- CrZn2Te3 [Imm2]: r2SCAN magnetic moment per atom 0.7 μ_B/atom
- MoReTe4 [P-6m2], at 3 GPa: rev-vdW-DF2 atomic volume 24 Å³ per atom
- orthorhombic AlTaO<sub>4</sub> [Cmmm], +1.8% shear strain between [100] and [001]: WC strain energy E<sub>s</sub> 1.205 meV per atom, shear stress σ<sub>s</sub> 2.073 GPa
- tetragonal BaCaSn<sub>2</sub>O<sub>6</sub> [P4/mmm], on the lattice of BaPbSn2O6: HSE06@PBE calculated direct band gap 2.973 eV
- cubic MnPd [Pm-3m]: revTPSS (remark: not the ground state) atomic volume 15 Å³ per atom [expt.: volume = 15.63 Å³/atom (diffraction)]
- chalcopyrite AgGaSe<sub>2</sub>: PBE0@PBE calculated E<sub>gap</sub> 1.9 eV [expt.: band gap = 1.83 eV]
- orthorhombic Li<sub>3</sub>PO<sub>4</sub> [Pmn2<sub>1</sub>], on the lattice of Li3VO4: HSE06 calculated E<sub>gap</sub> 7.4 eV [expt.: unstrained Li3PO4 (Pnma): optical gap = 8.16 eV (single crystal, 293 K, optical absorption edge at K = 100 cm-1)]
- tetragonal KC [I4<sub>1</sub>/acd]: PBEsol bulk modulus K 22 GPa
- MnZnS2 [Cm], +1% biaxial strain in the (010) plane: PBEsol largest Zn–ligand distance in the first coordination shell 2.341 Å, relative change in the (010) interplanar spacing -0.887 %
- orthorhombic Fe<sub>3</sub>NiB<sub>4</sub> [Pmn2<sub>1</sub>], +1.5% biaxial strain in the (100) plane: SevenNet-0 (machine-learned potential) strain energy E<sub>s</sub> 2.265 meV per atom, mean in-plane stress σ<sub>∥</sub> (positive = tensile) 2.999 GPa
- NbFeB [P-62m]: MS2 (remark: doubtful) magnetic moment per atom 0.2 μ_B/atom
- tetragonal Zn<sub>2</sub>SSe [P-4m2]: PBEsol mass per unit volume 4.830 g/cm3, mean nearest-neighbour (NN) spacing 2.361 Å, cell length a 3.888 Å, lattice parameter c 5.499 Å, mean bond length between the Zn site and its 4 nearest neighbours 2.382 Å
- rhombohedral BaSrHfZrO<sub>6</sub> [R-3m]: HSE06@PBE calculated E<sub>gap</sub> 5.3 eV
- orthorhombic ZrTiGe<sub>2</sub> [Pmma]: PBEsol cell length a 7.607 Å, unit-cell parameter b 3.811 Å, lattice parameter c 4.726 Å, mass per unit volume 6.893 g/cm3, mean nearest-neighbour (NN) spacing 2.693 Å, minimum first-shell distance around Ge 2.693 Å
- In4SeS3 [P3m1]: PBE+D3(BJ) calculated E<sub>gap</sub> 0.7 eV
- monoclinic HfZrSiGe [Pm], +2% biaxial strain in the (001) plane, other dimensions held: WC electronic DOS in a window of about ±0.2 eV centered on the Fermi energy 0.326 states/eV per atom